CuZn3 (space group I4/mmm, no. 139) by r2SCAN meta-GGA -> volume 13.1 Å³ per atom
wurtzite aluminum antimonide, -0.75% biaxial strain parallel to (0001) by DFT (PBEsol) -> volume 28.8 Å³ per atom; vs experiment: unstrained AlSb (F-43m): volume = 28.86 Å³/atom (diffraction)
SrZrSi2O7 (space group C2, no. 5), +1% biaxial strain parallel to (001) by r2SCAN meta-GGA -> volume 13.0 Å³ per atom; vs experiment: unstrained SrZrSi2O7 (P21/c): volume = 13.28 Å³/atom (295 K, diffraction)
CaCu2Zn3 (space group P6/mmm, no. 191) by GAM -> volume 17.7 Å³ per atom
N2S3O (space group Cc, no. 9), pressure: 8 GPa by HSE06+D3(BJ) -> volume 13.7 Å³ per atom
germanium diphosphide (space group Pa-3, no. 205) by DFT-LDA -> volume 17.1 Å³ per atom
VPd (space group Pmma, no. 51) by HSE06 hybrid DFT -> volume 13.8 Å³ per atom
MoIr5Al4 (space group P4/mmm, no. 123) by BEEF-vdW -> volume 14.0 Å³ per atom
La2HfZrO7 (space group Cm, no. 8), pressure: 10 GPa by PET-MAD-S 1.6 (machine-learned potential) -> volume 12.8 Å³ per atom
CdGa4P4S (space group R3m, no. 160) by PET-MAD-S 1.6 (machine-learned potential) -> volume 21.1 Å³ per atom
Sr2CaGeO (space group P4/mmm, no. 123) by r2SCAN+rVV10 -> volume 23.8 Å³ per atom
Cu5Au (space group P2/m) by HSE06 hybrid DFT -> volume 13.0 Å³ per atom
cadmium selenide (space group P3_121, no. 152) by HSEsol -> volume 24.7 Å³ per atom; vs experiment: CdSe (P63mc): volume = 28.05 Å³/atom (diffraction)
ordered Ba0.5Sr0.5CdOS (space group P3m1, no. 156) by r2SCAN meta-GGA -> volume 22.7 Å³ per atom
mercuric telluride (space group F-43m, no. 216), under uniaxial strain of -1% in the [111] direction by rev-vdW-DF2 -> volume 36.9 Å³ per atom; vs experiment: unstrained HgTe (F-43m): volume = 33.85 Å³/atom (diffraction)
cadmium cyanamide (space group R-3m, no. 166), +1% biaxial strain parallel to (0001) by r2SCAN+D3(BJ)-ATM -> volume 13.3 Å³ per atom; vs experiment: unstrained CdCN2 (R-3m): volume = 13.10 Å³/atom (diffraction)
ordered Zn0.5Hg0.5TiO3 (space group R3, no. 146) by SCAN+rVV10 -> volume 11.1 Å³ per atom
W4MoC4 (space group I4/m, no. 87) by r2SCAN meta-GGA -> volume 11.0 Å³ per atom
manganese disulfide (space group Pa-3, no. 205) by r2SCAN meta-GGA -> volume 14.1 Å³ per atom
AgCu2AsS4 (space group Pmn2_1, no. 31) by MACE-MPA-0 (machine-learned potential) -> volume 20.0 Å³ per atom
Tl2ZrCl4I2 (space group C2/m, no. 12) by DFT (PBEsol) -> volume 31.5 Å³ per atom
Al3AsSb2 (space group I-4m2, no. 119), under uniaxial strain of -3% in the [001] direction by PET-OMat-S+D3(BJ) (machine-learned potential) -> volume 26.6 Å³ per atom
MgRh2Si (space group Fm-3m, no. 225) by r2SCAN meta-GGA -> volume 13.2 Å³ per atom
RbLiH2Cl4 (space group I422) by DFT (PBEsol) -> volume 21.9 Å³ per atom
YZn3Al2 (space group P6/mmm) by r2SCAN+SOC -> volume 17.3 Å³ per atom
ordered Cs1.5Rb0.5AuP (space group Pm, no. 6) by r2SCAN-L -> volume 34.1 Å³ per atom
Mg2CdZn2S5 (space group R3m) by PET-OMat-S (machine-learned potential) -> volume 22.5 Å³ per atom
KNa2Au3P2 (space group R-3m, no. 166) by HSE06 hybrid DFT -> volume 23.8 Å³ per atom
Hf2CCd (space group R3m, no. 160) by DFT-LDA -> volume 16.7 Å³ per atom
krypton (space group P6_3/mmc, no. 194), pressure: 3 GPa by HSE06+D3 -> volume 35.4 Å³ per atom
TaAl (space group Immm, no. 71) by AM05 -> volume 17.0 Å³ per atom
Zn5Se4Te (space group I-4m2) by Stillinger-Weber (force field) -> volume 24.0 Å³ per atom